DFT results

- C2HfSi in P63mc, -2.25% (0001) biaxial strain, out-of-plane dimension fixed: SCAN theoretical min. direct gap 1.078 eV
- CsCl-type AgLa in Pm-3m: PET-OMAD-S (machine-learned potential) cell volume per atom 26.7 Å3/atom; vs observed: volume 26.58 Å³/atom (diffraction)
- CsCl-type rubidium bromide in Pm-3m: HSE06 theoretical min. direct gap 5.269 eV; vs observed: RbBr (Fm-3m): band gap 7.2 eV
- TlGaSeTe in P4mm, at 2 GPa: PBEsol average DOS within approximately ±0.2 eV of the Fermi level 0.441 states/eV per atom
- MgMnO6Ti2 in R3: PBE+U maximum local spin moment 4.540 Bohr magnetons
- C5Ge7 in R3: PET-OMat-S (machine-learned potential) (remark: without LO-TO splitting) ω_max(Γ) 835 cm^-1
- Al4Cr3Ni9 in P4/mmm: PBE cell length a 5.459 Å, c-axis length 6.390 Å
- CaMoTe2Cl in I-4m2: r2SCAN average DOS within approximately ±0.2 eV of the Fermi level 0.756 states/eV per atom
- Mo4Se7Te in Pm, (001) biaxial strain, ε = +1.5%: PBE+SOC theoretical band gap Eg 0.64 eV
- Ba2LaO6Ru in R-3: r2SCAN cell volume per atom 15.7 Å3/atom; vs observed: Ba2LaO6Ru (P-1): volume 15.59 Å³/atom (diffraction)
- Li2MgSn in Fm-3m: LAK average DOS within approximately ±0.2 eV of the Fermi level 0.210 states/eV per atom, mean magnitude of the group velocity on the Fermi surface 8.758 10⁵ m/s
- HgSeTeZn in Pmm2: PBE+D3 minimum optical phonon frequency ω_min at the Γ point (imaginary modes negative) 19.46 cm^-1
- GeO8Sn3 in Immm, +1.5% [010] uniaxial strain: PBE cell volume per atom 12.0 Å3/atom
- Be3Cd3S5Te in P3m1: PBEsol average DOS within approximately ±0.4 eV of the Fermi level 0.075 states/eV per atom
- NiRu5Ta2Ti2 in P4mm, -2.4% [100] uniaxial strain: PBEsol average DOS within approximately ±0.2 eV of the Fermi level 0.735 states/eV per atom, electron spin polarization in an energy window around EF -16.80 %, maximum local spin moment 0.343 Bohr magnetons, energy difference ΔE with respect to the unstrained lattice 7.108 meV atom⁻¹, σ_uniaxial (tensile > 0) -6.566 GPa
- BaO6PbSn2 in P4/mmm: r2SCAN (remark: doubtful) mh* (harmonic average over directions) 1.441 m0
- CdZnSSe in Pmm2, at 0.5 GPa: PBEsol mh* (harmonic average over directions) 0.238 m0
- α-Al2O3 in R-3c, -1.2% biaxial strain in the (0001) plane: optB88-vdW mh* (harmonic average over directions) 3.402 m0, energy difference ΔE with respect to the unstrained lattice 4.221 meV atom⁻¹, average in-plane stress (tensile positive) -6.509 GPa
- γ-silicon nitride, (110) biaxial strain, ε = -0.8%: GFN1-xTB (tight binding) electron band mass 1.05 m0; vs observed: Si3N4 (amorphous): electron mass 0.5 m_e (film, approximate value)
- antifluorite magnesium plumbide, ε = +2% along [110], all other strain components zero: EAM (force field) energy difference ΔE with respect to the unstrained lattice 1.009 meV atom⁻¹, σ_uniaxial (tensile > 0) 0.525 GPa
- CdPbSe2 in P3m1: PET-MAD-S 1.6 (machine-learned potential) minimum optical phonon frequency ω_min at the Γ point (imaginary modes negative) -29.30 cm^-1
- As2K2Pd in Cmcm: r2SCAN cell volume per atom 28.3 Å3/atom
- GePt6Si2 in P31m: PBEsol (remark: doubtful: the cell's symmetry or starting geometry may have kept it from a lower structure) cell volume per atom 14.6 Å3/atom
- GaB2Sb2P in Amm2: r²SCAN+rVV10 cell volume per atom 19.3 Å3/atom
- O4SiSn in F-43m: HSE06@PBE theoretical min. direct gap 4.896 eV
- MgZr in P-6m2: r2SCAN average DOS within approximately ±0.2 eV of the Fermi level 0.598 states/eV per atom
- Co6FeMn in P4/mmm: PET-OMat-S (machine-learned potential) cell volume per atom 11.0 Å3/atom
- GeIrNi in Pmn21: PBEsol mass per unit volume 13.74 g/cm³, average nearest-neighbour interatomic distance 2.430 Å, cell length a 3.934 Å, cell length b 5.318 Å, c-axis length 7.475 Å, average distance from the Ir site to its first coordination shell 2.651 Å
- Si4TaTi3 in Pm: vdW-DF-cx cell volume per atom 14.8 Å3/atom
- O2SnSr in R3m: PBE cell volume per atom 19.3 Å3/atom
- Y2ScInN4 in R-3m: revPBE cell volume per atom 13.7 Å3/atom
- As2Ni2Sr in I4/mmm, (001) biaxial strain, ε = +2%: PBE (remark: without LO-TO splitting) ω_max(Γ) 212 cm^-1